Calculated properties

At the rev-vdW-DF2 level, rhombohedral TaTe2 [R3m, #160] shows a magnetic moment of 0.00 μB per atom.
According to r2SCAN, orthorhombic ScHfW2B6 [Amm2, #38] has a magnetic moment of 0.00 μB per atom.
At the r²SCAN+D4 level, hexagonal LiNbO2 [P63/mmc, #194] shows a magnetic moment of 0.00 μB per atom.
According to PBE, hexagonal Li2AgAs [P63/mmc, #194] has a magnetic moment of 0.00 μB per atom.
At the r2SCAN level, hexagonal Zr2Fe3Al [P63/mmc, #194] shows a magnetic moment of 0.00 μB per atom.
At the PBE level, cubic NiSn2 [Pa-3, #205] shows a magnetic moment of 0.00 μB per atom.
According to r²SCAN+rVV10, KTl2Ag3S3 [P63/mmc] has a magnetic moment of 0.00 μB per atom.
According to r2SCAN, Sr2Au3Cd14 [R-3m] has a magnetic moment of 0.00 μB per atom.
According to r2SCAN, tetragonal K2HgO2 [I4/mmm, #139] has a magnetic moment of 0.00 μB per atom.
According to PBE, trigonal MgTi8H7 [P-3m1, #164] has a magnetic moment of 0.00 μB per atom.
At the PBE level, cubic TiTaRu2 [Fm-3m, #225] shows a magnetic moment of 0.00 μB per atom.
At the r2SCAN level, rhombohedral Cs2SnI3Cl3 [R3m, #160] shows a magnetic moment of 0.00 μB per atom.
At the PBE+U level, rhombohedral NiMnAc2O6 [R-3, #148] shows a magnetic moment of 0.50 μB per atom.
At the r2SCAN level, DyMoB4 [Pbam] (remark: 4f moments left out) shows a magnetic moment of 0.00 μB per atom.
At the PBEsol level, trigonal BaPtSbH [P3m1, #156] shows a magnetic moment of 0.00 μB per atom.
According to r²SCAN+rVV10, trigonal Sr(IO3)2 [P-3, #147] has a magnetic moment of 0.00 μB per atom.
At the r²SCAN+D4 level, monoclinic NOBr3 [P21/m, #11] shows a magnetic moment of 0.00 μB per atom.
According to r2SCAN, hexagonal YPtGa [P-62m, #189] has a magnetic moment of 0.00 μB per atom.
According to HSE06, tetragonal BaAg2As2 [I4/mmm, #139] has a magnetic moment of 0.00 μB per atom.
According to r2SCAN, KLi2GdAs2 [P-3m1] has a magnetic moment of 0.00 μB per atom.
According to r²SCAN+rVV10, rhombohedral Yb2O3 [R-3c, #167] has a magnetic moment of 0.40 μB per atom.
According to r2SCAN, orthorhombic BaHf2VN5 [Immm, #71] has a magnetic moment of 0.00 μB per atom.
At the r2SCAN level, LaCo2Si3 [Cmcm] shows a magnetic moment of 0.00 μB per atom.
According to r²SCAN+rVV10, orthorhombic AgInTe2 [Cmmm, #65] has a magnetic moment of 0.00 μB per atom.
Experiment gives La2CoMnO6 (P21/c) a saturation moment per atom of 0.568 μB (powder, 5 K, vibrating-sample magnetometry at 5 T). At the r2SCAN level, orthorhombic La2CoMnO6 [Pmma, #51] shows a magnetic moment of 0.60 μB per atom.
At the PBE level, monoclinic Pt3Al2 [C2/m, #12] shows a magnetic moment of 0.00 μB per atom.
According to PBE, Sr2RhSbO6 [P21/c] has a magnetic moment of 0.00 μB per atom.
At the r2SCAN level, AgMg(SO4)2 [C2/m] shows a magnetic moment of 0.00 μB per atom.
At the r²SCAN+rVV10 level, rhombohedral Mg2WTe2Cl4 [R3m, #160] shows a magnetic moment of 0.00 μB per atom.
According to r2SCAN, orthorhombic ZrReP [Pnma, #62] has a magnetic moment of 0.00 μB per atom.
At the PBE level, tetragonal Rb2KInF6 shows a magnetic moment of 0.00 μB per atom.
According to PBE, NaCu2CrCl6 [R-3] has a magnetic moment of 0.30 μB per atom.